First-principles data

BaSnPbTe3 (C2/m) was studied in PET-MAD-S 1.6 (machine-learned potential), where its B$_{0}$ equals 36 GPa.
Within SevenNet-l3i5 (machine-learned potential), Pb$_{2}$CdSn$_{2}$S$_{5}$ (R-3m) is found to have a heat of formation of -0.47 eV atom⁻¹.
Co substituting for Ge in Y5Ge3 (P63/mcm) (8.33% Co) was studied in r2SCAN meta-GGA, where its D(E) averaged from about 0.4 eV below to about 0.4 eV above E$_{F}$ equals 0.595 states/eV per atom.
Within r2SCAN+D4, GaAlSe$_{3}$ (R3c) is found to have a calculated maximum bandgap in the neighbourhood of the Fermi energy of 0.651 eV and a calculated highest occupied to lowest unoccupied eigenvalue gap of 0.651 eV.
A neutral Sn vacancy (site 1 of 2) in Sn4PtS10 (P-3m1) (45-atom cell) was studied in HSE06+D3(BJ) (remark: doubtful), where its calculated maximum bandgap in the neighbourhood of the Fermi energy equals 0.556 eV, its net spin magnetization integrated over the cell equals 2 μ_B and its maximum atom-resolved spin moment equals 0.610 μ_B.
Within PET-OMat-S (machine-learned potential), a neutral vacant N site in Hf$_{4}$SnAsN$_{2}$ (P-6m2) (32-atom cell, from the pure elements) is found to have an energy of formation of 3.59 eV.
K$_{2}$VBr$_{6}$ (001) (C2/m) (5.9 Å film) was studied in r2SCAN+D3(BJ)-ATM, where its VBM depth below vacuum equals 6.25 eV.
The (100) surface of GaAl2N3 (I-4m2) (4.7 Å film) was studied in HISS, where its calculated VBM–CBM gap equals 3.35 eV. Experimentally, GaAl2N3 (alloy, P63mc) has a band gap of 4.87 eV (film, optical transmittance and reflectance).